Q: What does PBEsol give for a (11-20) surface slab of Y2ScAlO6 (yttrium scandium aluminum oxide) (thickness t ≈ 8 Å)?
A: The cell length a is 5.370 Å, the b-axis lattice constant is 7.661 Å, the average distance from each atom to its closest neighbor is 1.965 Å and the thickness between the outermost atoms is 7.147 Å.

Task: estimate the r²SCAN+rVV10 result for Zr4S2Se3Te3 (P3m1).
Answer: cell length a 3.747 Å and c-axis length 26.71 Å

Task: estimate the PBEsol result for the Ir-Co compound IrCo2 (Immm) (remark: doubtful).
Answer: cell length a 2.571 Å, b-axis lattice constant 3.533 Å, c-axis length 7.498 Å, mass density 15.12 g/cm3, average distance from each atom to its closest neighbor 2.499 Å and smallest interatomic separation 2.499 Å

Q: What does PBEsol give for Bi on the Sn site (site 1 of 3) in ordered Sn0.75Ge0.25O2 (Pmmm) (sublattice concentration 1/6)?
A: The cell length a is 3.181 Å, the b-axis lattice constant is 6.672 Å, the c-axis length is 6.756 Å, the mean distance between the dopant and its 6 nearest neighbours is 2.166 Å and the change in cell volume per atom is 3.467 %.

Task: estimate the PBEsol result for Ca2NI (R-3m).
Answer: cell length a 3.765 Å and c-axis length 21.65 Å
As measured, it has a = 3.809, c = 21.795 Å.

Task: estimate the PBE+D3(BJ) result for SnSSe (P-3m1).
Answer: cell length a 3.754 Å and c-axis length 11.81 Å
In experiments on it, a = 3.716 Å (CdI2 type (C6)).

Q: What does PBE give for ordered Ba0.5Sr0.5O (P4/mmm)?
A: The cell length a is 3.844 Å and the c-axis length is 5.429 Å.

Task: estimate the PBE result for V substituting for Ti (site 1 of 3) in SrPb2Ti3O9 (P4mm) (8.33% V).
Answer: cell length a 3.849 Å, c-axis length 13.71 Å, mean distance between the dopant and its 5 nearest neighbours 1.906 Å and change in cell volume per atom 0.307 %